When thortveitite-type lutetium pyrosilicate is calculated with SevenNet-l3i5 (machine-learned potential), the bulk modulus is 152 GPa.
We ran SevenNet-0 (machine-learned potential) on K4SnTe4 in P-43m and found that its bulk modulus is 9 GPa.
When MgCdAl4O8 in F-43m is calculated with MACE-MPA-0 (machine-learned potential), the bulk modulus is 175 GPa.
We ran r²SCAN on AuCd in P-6m2 and found that its bulk modulus is 85 GPa.
We ran MACE-MPA-0+D3(BJ) (machine-learned potential) on the lanthanum yttrium aluminum oxide LaYAl2O6 in P-3m1 and found that its bulk modulus is 154 GPa.
When B2 MgLa in Pm-3m is calculated with PBE, the bulk modulus is 35 GPa.
We ran GFN1-xTB (tight binding) on ordered InP0.75As0.25 in R-3m and found that its bulk modulus is 97 GPa.
We ran PBE+D3(BJ) on MoAsBr in R3m and found that its bulk modulus is 57 GPa.
We ran PBE on TiO2 (titanium dioxide) in P3221 and found that its bulk modulus is 73 GPa. In the lab, TiO2 (rutile, P42/mnm) shows a bulk modulus of 211 GPa.
We ran r²SCAN on SrZrO3 (strontium zirconate) in Pnma and found that its bulk modulus is 160 GPa. Measurements on it find a bulk modulus of 157 GPa (powder, quoted from McKnight et al. and Knight and Bull).
We ran PET-OMat-S (machine-learned potential) on MnFe2Ni9 intermetallic in Cmmm and found that its bulk modulus is 173 GPa.
We ran r2SCAN+rVV10 on HfSiC2 in P-4m2 and found that its bulk modulus is 181 GPa.
When PbSi2C2Sn in P3m1 is calculated with SevenNet-l3i5 (machine-learned potential), the bulk modulus is 87 GPa.
We ran MACE-MPA-0 (machine-learned potential) on TiSiO4 (titanium orthosilicate) in F-43m and found that its bulk modulus is 105 GPa.
We ran PBEsol on YPb3 in Pm-3m and found that its bulk modulus is 57 GPa.
When Ba2NiWO6 (barium nickel tungstate) in Fm-3m is calculated with PBEsol, the bulk modulus is 148 GPa.